Computed values

[r2SCAN] NbS [#156], Cd substituting for Nb, 1 in 18: mean density of states in a window of roughly ±0.4 eV centred on E_F = 0.582 states/eV per atom
[r2SCAN] Zr4MoIn3 [#123], Ta substituting for Zr (13-fold site), 1 in 16: mean density of states in a window of roughly ±0.4 eV centred on E_F = 0.599 states/eV per atom
[r2SCAN+SOC] Sr2Ag3In4Sn [P-4m2], neutral Sn-on-In antisite (site 1 of 3), 30-atom cell: mean density of states in a window of roughly ±0.4 eV centred on E_F = 0.368 states/eV per atom
[r2SCAN] FePtPdNi [#119], neutral Pt-on-Pd antisite defect, 32-atom cell: mean density of states in a window of roughly ±0.4 eV centred on E_F = 0.732 states/eV per atom, degree of spin polarisation around E_F = -61.42 %, net spin magnetic moment per cell = 39.27 μ_B, maximum site-projected spin moment = 3.426 μ_B
[r2SCAN+rVV10] W2MoVTe8 [#25], Nb substituting for W (site 1 of 2), 1 in 4: mean density of states in a window of roughly ±0.4 eV centred on E_F = 0.305 states/eV per atom, degree of spin polarisation around E_F = -24.00 %, net spin magnetic moment per cell = 2.945 μ_B, maximum site-projected spin moment = 1.414 μ_B
[r2SCAN] Fe3Ge [Pm-3m]: mean density of states in a window of roughly ±0.4 eV centred on E_F = 0.495 states/eV per atom, maximum site-projected spin moment = 2.749 μ_B; vs experiment: ordered moment 2.2 μB (for Fe, magnetization and Mossbauer spectroscopy)
[LDA] Ba6NO3F2 [#12], neutral vacant Ba site (site 2 of 2), 36-atom cell: mean density of states in a window of roughly ±0.4 eV centred on E_F = 0.137 states/eV per atom
[r2SCAN] Y2CdGe2 [#127], Hg substituting for Cd, 1 in 6: mean density of states in a window of roughly ±0.4 eV centred on E_F = 0.278 states/eV per atom
[PBEsol] Y2IrIn [P4/mmm], neutral Ir vacancy, 32-atom cell: mean density of states in a window of roughly ±0.4 eV centred on E_F = 0.573 states/eV per atom
[HSE06] Zr2Cu2Ga3 [#11]: mean density of states in a window of roughly ±0.4 eV centred on E_F = 0.262 states/eV per atom
[PBEsol] ZrAuGa2 [#123], Cd substituting for Ga, 1 in 16: mean density of states in a window of roughly ±0.4 eV centred on E_F = 0.393 states/eV per atom
[r2SCAN+rVV10] CoAl2 [P4/mmm], neutral Co interstitial, 24-atom cell: mean density of states in a window of roughly ±0.4 eV centred on E_F = 0.399 states/eV per atom
[HSE06] Sc8C4N [#166], Si substituting for C (site 2 of 2), 25% Si (remark: doubtful: the average over energy may be far from the value at the Fermi level itself, and can even change the other way): mean density of states in a window of roughly ±0.4 eV centred on E_F = 0.396 states/eV per atom
[HSE06] La2IrPt3Ga4 [C222]: mean density of states in a window of roughly ±0.4 eV centred on E_F = 0.459 states/eV per atom
[HSE12s] Fe6CSi2 [#189], As substituting for Si, 1 in 6 (remark: doubtful: the cells may differ in a second way, such as a distortion that only some of them made, so their differences needn't come from the stated change): mean density of states in a window of roughly ±0.4 eV centred on E_F = 0.278 states/eV per atom, degree of spin polarisation around E_F = -9.06 %
[N12] VMo3Ga2C2 [#156]: mean density of states in a window of roughly ±0.4 eV centred on E_F = 0.631 states/eV per atom